{"compound": "Pb3W2N6", "space_group": "I4/mmm", "method": "r²SCAN", "frequency of the lowest Γ-point optical mode (negative values denote imaginary frequencies) [cm⁻¹]": -92.10}
{"compound": "magnesium metastannate (MgSnO3)", "space_group": "Pm-3m", "method": "r²SCAN", "atomic volume [Å³ per atom]": 13}
{"compound": "K4SeSO6", "space_group": "P3m1", "system": "-3% (0001) biaxial strain", "method": "r²SCAN", "ε_s": 7}
{"compound": "ZrV4W", "space_group": "F-43m", "system": "at 3 GPa", "method": "SevenNet-l3i5 (machine-learned potential)", "remark": "without LO-TO splitting", "maximum zone-center phonon frequency (no LO-TO splitting) [cm⁻¹]": 288}
{"compound": "CuAl5", "space_group": "Pmmm", "method": "GGA-PBEsol", "incompressibility [GPa]": 94}
{"compound": "MoRe8", "space_group": "I4/mmm", "method": "r²SCAN", "calculated E_g [eV]": 0.0}
{"compound": "Cd2Be2S3Se", "space_group": "R3m", "system": "-1.5% [1-100] uniaxial strain", "method": "r²SCAN+rVV10", "atomic volume [Å³ per atom]": 20}
{"compound": "HfSnGe2O8", "space_group": "C2/m", "method": "GGA-PBEsol", "reciprocal of the direction-averaged inverse hole effective mass [m₀]": 1.518, "G_VRH [GPa]": 109.0, "E_Hill [GPa]": 280.5, "Poisson's ratio (Voigt–Reuss–Hill average)": 0.286, "polycrystalline P-wave velocity [km s⁻¹]": 7.084}
{"compound": "Ti2Nb3N5", "space_group": "P-6m2", "method": "PET-OMat-S (machine-learned potential)", "C44 [GPa]": 154.1, "Poisson's ratio (Voigt–Reuss–Hill average)": 0.233, "polycrystalline P-wave velocity [km s⁻¹]": 8.800, "polycrystalline shear wave velocity [km s⁻¹]": 5.191, "Debye temperature (elastic) [K]": 778.6}
{"compound": "LiCu3TiS4", "space_group": "P-43m", "method": "HSE", "calculated E_g [eV]": 2.6, "experimental value": "band gap = 2.23 eV (powder, diffuse reflectance)"}
{"compound": "La2MgCd", "space_group": "P4/mmm", "method": "PET-OMat-S (machine-learned potential)", "remark": "without LO-TO splitting", "maximum zone-center phonon frequency (no LO-TO splitting) [cm⁻¹]": 192}
{"compound": "CaIrCuZn", "space_group": "R3m", "method": "MACE-MPA-0 (machine-learned potential)", "atomic volume [Å³ per atom]": 20}
{"compound": "CdHgS2", "space_group": "R3m", "system": "at 6 GPa", "method": "HSE", "atomic volume [Å³ per atom]": 24}
{"compound": "Zn2SeTe", "space_group": "R3m", "method": "r²SCAN", "ρ_calc [g/cm3]": 5.468, "mean NN distance [angstrom]": 2.516, "unit-cell edge length a [angstrom]": 4.171, "unit cell dimension c [angstrom]": 40.79, "mean distance d_avg of the 4 nearest atoms from the Zn site [angstrom]": 2.554}
{"compound": "Pd5Hg", "space_group": "Cmmm", "system": "fixed Pd5Zn cell", "method": "GGA-PBEsol", "remark": "without LO-TO splitting", "maximum zone-center phonon frequency (no LO-TO splitting) [cm⁻¹]": 242}
{"compound": "HfSn2Te6", "space_group": "P-3m1", "system": "+2% (0001) biaxial strain, out-of-plane dimension fixed", "method": "r²SCAN+D3(BJ)", "mean NN distance [angstrom]": 2.946, "shortest Te–X distance (X in the first shell) [angstrom]": 2.920, "longest Te–X distance (X = first-shell neighbor) [angstrom]": 2.960}
{"compound": "NiSn2", "space_group": "Fm-3m", "method": "LDA", "density of states within about 0.2 eV of the Fermi energy [states/eV per atom]": 0.412, "average v_F [10⁵ m/s]": 8.475, "G_VRH [GPa]": 38.87, "E_Hill [GPa]": 104.2, "C11 [GPa]": 178.4, "C12 [GPa]": 73.97}
{"compound": "ω-titanium", "system": "+1.2% [1-100] uniaxial strain", "method": "r²SCAN", "average v_F [10⁵ m/s]": 2.161, "E_strained − E_unstrained [meV per atom]": 1.331, "applied uniaxial stress (σ > 0 for tension) [GPa]": 2.124}
{"compound": "Ca6Se3O2", "space_group": "C2/m", "method": "MACE-MPA-0 (machine-learned potential)", "atomic volume [Å³ per atom]": 23}
{"compound": "Al7P2Sb5", "space_group": "R3m", "method": "GGA-PBEsol", "atomic volume [Å³ per atom]": 27}
{"compound": "BeAl2Se4", "space_group": "I-4", "method": "r²SCAN", "E_form [eV per atom]": -1.0}
{"compound": "BeCdZn2S4", "space_group": "R3m", "method": "MACE-MPA-0 (machine-learned potential)", "frequency of the lowest Γ-point optical mode (negative values denote imaginary frequencies) [cm⁻¹]": 42.90}
{"compound": "TiMo", "space_group": "I4/mmm", "method": "GGA-PBEsol", "density of states within about 0.2 eV of the Fermi energy [states/eV per atom]": 1.297}
{"compound": "CaRhAs", "space_group": "P-6m2", "method": "MS2", "remark": "doubtful: it includes the strain energy of another functional's geometry", "E_form [eV per atom]": -0.8}